Task: estimate the HSE06+D3(BJ) result for BSe (space group R-3m) (+2% equibiaxial strain in (0001)).
Answer: computed energy band gap 2.5 eV

Task: estimate the optB88-vdW result for PtS2O8 (space group C2/m).
Answer: computed energy band gap 1.9 eV

Q: What does HSE06 give for SnBi2Se2Te2 (space group R3m) (+1.6% biaxial strain in the (0001) plane)?
A: The computed energy band gap is 0.0 eV.

Task: estimate the HSE06 result for ScGaAlN3 (space group Imm2).
Answer: computed energy band gap 2.9 eV

Task: estimate the rVV10 result for Ti2HgCl4 (space group C2/m) (P = 2 GPa).
Answer: computed energy band gap 0.2 eV

Q: What does optPBE-vdW give for Zr2PS2 (space group C2/m)?
A: The computed energy band gap is 0.0 eV.

Q: What does HSE06 give for CaPbHf2O6 (space group Imm2) (under biaxial strain of +3% in the (100) plane, other dimensions fixed)?
A: The computed energy band gap is 4.4 eV.

Q: What does r²SCAN0 give for CdI2-type SiS2?
A: The computed energy band gap is 3.2 eV.

Q: What does PBEsol0 give for Ag2PbSiS2Se2 (space group C2)?
A: The computed energy band gap is 2.0 eV.

Q: What does r²SCAN+rVV10 give for cubic BAs (space group F-43m) (+1.12% [110]/[001] shear strain)?
A: The computed energy band gap is 1.3 eV.
Experiment gives unstrained BAs (cubic (zinc blende), F-43m) a band gap of 1.82 eV (single crystal, 300 K, UV-visible absorption).

Q: What does AM05 give for Sr2Ag3 (space group Immm) (cell parameters taken from Sr2Pd3)?
A: The computed energy band gap is 0.0 eV.

Q: What does AM05 give for Ti2Pd3 (space group C2/m)?
A: The computed energy band gap is 0.0 eV.

Task: estimate the HSE06 result for Ta4Pt (space group I4/m).
Answer: computed energy band gap 0.0 eV

Q: What does r2SCAN give for BaSrAuP (space group F-43m)?
A: The computed energy band gap is 0.9 eV.

Q: What does PBEsol give for CuSbTe (space group Pnma)?
A: The computed energy band gap is 0.0 eV.

Q: What does DD-PBE0 give for Cs2SrCdCl6 (space group Fm-3m) (-1.6% equibiaxial strain in (110))?
A: The computed energy band gap is 7.5 eV.

Task: estimate the HSEsol result for WPt (space group P4/nmm).
Answer: computed energy band gap 0.0 eV

Q: What does HSE06 give for Ca2MoCuN2 (space group Pmmm)?
A: The computed energy band gap is 0.0 eV.

Q: What does HSE06 give for GaAlO2 (space group R-3m) (remark: doubtful)?
A: The computed energy band gap is 0.9 eV.

Q: What does WC give for TaGe2 (space group P4/nmm)?
A: The computed energy band gap is 0.0 eV.
As measured, TaGe2 (C40, P6222) has a band gap of 0 eV (a metal, no gap).

Task: estimate the HSEsol result for HfNb2TaC4 (space group P2/m).
Answer: computed energy band gap 0.0 eV

Q: What does DD-RSH-CAM give for InAlS3 (space group C2/m)?
A: The computed energy band gap is 2.8 eV.

Task: estimate the LDA result for Cd5SSeTe3 (space group R3m).
Answer: computed energy band gap 0.0 eV

Task: estimate the TM result for NaSnIrH6 (space group P3m1) (cell parameters taken from NaPbIrH6).
Answer: computed energy band gap 1.1 eV

Task: estimate the r2SCAN result for In2Ga2Sb3As (space group P3m1).
Answer: computed energy band gap 0.0 eV

Task: estimate the HSE03 result for Cu2SiO4 (space group I-42d) (-0.8% equibiaxial strain in (001)) (remark: doubtful).
Answer: computed energy band gap 2.2 eV

Task: estimate the PBEsol+DMFT result for NiCu (space group Pm-3m).
Answer: computed energy band gap 0.0 eV

Q: What does r2SCAN give for TiNi4Al5 (space group P4/mmm) (cell parameters taken from CoNi4Al5)?
A: The computed energy band gap is 0.0 eV.

Task: estimate the B3PW91 result for PoTeSe4 (space group P2/m) (+5.4% [100]/[010] shear strain) (remark: doubtful: the k-points may have missed a band edge, or a crossing of bands).
Answer: computed energy band gap 0.9 eV

Q: What does HSEsol+SOC give for Zr3RhZn3Ge2 (space group P-62m)?
A: The computed energy band gap is 0.0 eV.

Q: What does HSE06 give for Li3Tl (space group Fm-3m) (P = 4.5 GPa)?
A: The computed energy band gap is 0.0 eV.

Task: estimate the r²SCAN+rVV10 result for HgZn3S2Te2 (space group R3m).
Answer: computed energy band gap 0.0 eV